tetragonal TiPd3 [I4/mmm] | HISS | electronic density of states near the Fermi level (within about 0.4 eV) 0.307 states/eV per atom
cubic VPt [Pm-3m], in the VRu lattice | hybrid DFT (HSE06) (remark: without LO-TO splitting) | highest optical phonon frequency at Γ 249 cm-1
Ba2ZnIn [P4/mmm] | hybrid DFT (HSE06) | ΘD (elastic) 173.5 K
tetragonal In4N2PAs [I-4] | DFT (r2SCAN) | lattice parameter a 5.529 angstrom | c-axis length 10.76 angstrom | density 5.990 g/cc | average distance from each atom to its closest neighbor 2.291 angstrom | smallest first-neighbour distance of indium 2.193 angstrom | longest In bond length in the first coordination shell 2.199 angstrom
rhombohedral La2Sn2Te [R-3m] | DFT (PBEsol) | bulk elastic modulus 54 GPa
CuAg [P-6m2] | EAM (force field) | cell volume per atom 14.9 Å3/atom
monoclinic ordered Fe2Al0.5Ga0.5B2 [C2/m] | SevenNet-l3i5 (machine-learned potential) | transverse sound velocity vt of the polycrystalline aggregate 3.383 km/s | ΘD (elastic) 534.1 K
orthorhombic NaCuSe [Cmcm], at p = 6 GPa | DFT (r2SCAN) (remark: without LO-TO splitting) | highest optical phonon frequency at Γ 327 cm-1
monoclinic NbMoSi4 [C2/m], at p = 3 GPa | MS0 | electronic density of states near the Fermi level (within about 0.2 eV) 0.267 states/eV per atom
trigonal magnesium orthogermanate [P-3m1] | DFT (r2SCAN) | cell volume per atom 10.9 Å3/atom; vs observed: Mg2GeO4 (Fd-3m): volume = 10.01 Å³/atom (diffraction)
Ni3PdSi8 [Pm-3m] | DFT (r2SCAN) | electronic density of states near the Fermi level (within about 0.4 eV) 0.261 states/eV per atom | E_mix (ref. NiSi2 and PdSi2, both Fm-3m) 17.46 meV per atom
orthorhombic TaPd2 [Cmcm] | hybrid DFT (HSE06) (remark: doubtful) | cell volume per atom 15.7 Å3/atom; vs observed: TaPd2 (Immm): volume = 15.36 Å³/atom (diffraction)
tetragonal RhPdZnAl [P4mm], at p = 6 GPa | rSCAN | calculated band gap Eg 0.00 eV
GaInAsBi [P3m1] | DFT (r2SCAN) | lowest zone-centre optic mode frequency (negative when imaginary) 20.47 cm-1
trigonal PbAg2Se2 [P-3m1] | PET-MAD-S 1.6 (machine-learned potential) | enthalpy of formation -0.34 eV/atom
cubic cesium lithium sulfate [F-43m] | MACE-MPA-0 (machine-learned potential) | Hill shear modulus 19.81 GPa | E_VRH 50.77 GPa | elastic tensor component C11 56.76 GPa | elastic tensor component C12 29.59 GPa | elastic tensor component C44 25.52 GPa | Poisson's ratio from the Hill-averaged bulk and shear moduli 0.281
hexagonal ordered ZrCuGa0.5Al0.5 [P-6m2] | LAK | electronic density of states near the Fermi level (within about 0.2 eV) 0.708 states/eV per atom
trigonal Pd2In3 [P-3m1] | hybrid DFT (HSE06) | electronic density of states near the Fermi level (within about 0.2 eV) 0.254 states/eV per atom
anti-CdI2-type dititanium oxide, -2% strain applied along the [1-100] axis | GFN1-xTB (tight binding) | lowest zone-centre optic mode frequency (negative when imaginary) 153.5 cm-1
RhAg4 [I4/m], -2.4% uniaxial strain along [001] | DFT (r2SCAN) | electronic density of states near the Fermi level (within about 0.2 eV) 0.408 states/eV per atom | strain energy 1.746 meV per atom | σ (uniaxial, tension positive) -1.336 GPa
orthorhombic ordered AlP0.2As0.4Sb0.4 [Imm2] | PET-OMat-S (machine-learned potential) | Hill shear modulus 35.83 GPa | E_VRH 89.90 GPa | Poisson's ratio from the Hill-averaged bulk and shear moduli 0.255 | HV (empirical estimate) 5.411 GPa | longitudinal acoustic velocity (polycrystalline average) 5.456 km/s | transverse sound velocity vt of the polycrystalline aggregate 3.131 km/s
tetragonal ordered AlAs0.75Sb0.25 [P-4m2] | PET-OMAD-S (machine-learned potential) | enthalpy of formation -0.33 eV/atom
tetragonal CaRh2P2 [I4/mmm] | DFT (PBEsol) | elastic tensor component C33 260.3 GPa | elastic tensor component C44 79.91 GPa | Poisson's ratio from the Hill-averaged bulk and shear moduli 0.275 | longitudinal acoustic velocity (polycrystalline average) 6.212 km/s | transverse sound velocity vt of the polycrystalline aggregate 3.461 km/s | ΘD (elastic) 462.2 K
CaLaAuCu [P3m1], on the lattice of CaLaIrCu | optPBE-vdW | electronic density of states near the Fermi level (within about 0.2 eV) 0.944 states/eV per atom | average band velocity magnitude at EF 2.503 10⁵ m/s
trigonal Cu2HfP2 [P-3m1] | HSE12s | electronic density of states near the Fermi level (within about 0.2 eV) 0.073 states/eV per atom
tetragonal BaAg2Se2 [I4_1/amd] | MVS | calculated min. direct gap 2.647 eV
tetragonal Ta2Ti5 [I4/mmm] | r²SCAN+D3(BJ)-ATM | electronic density of states near the Fermi level (within about 0.2 eV) 1.864 states/eV per atom
rhombohedral Ti2SnN [R-3m] | HISS (remark: without LO-TO splitting) | highest optical phonon frequency at Γ 602 cm-1
InAl5As4Sb2 [P3m1] | mTASK | hole effective mass (harmonic mean over directions) 0.257 m0
rhombohedral RbOsF6 [R-3m], in the CsOsF6 lattice | DFT (PBEsol) (remark: without LO-TO splitting) | highest optical phonon frequency at Γ 659 cm-1
trigonal Pb3S2Se [P-3m1] | DFT (r2SCAN) | enthalpy of formation -0.68 eV/atom
orthorhombic Mo5Pt3 [Cmmm], in the Nb5Pt3 lattice | optB88-vdW | electronic density of states near the Fermi level (within about 0.2 eV) 1.096 states/eV per atom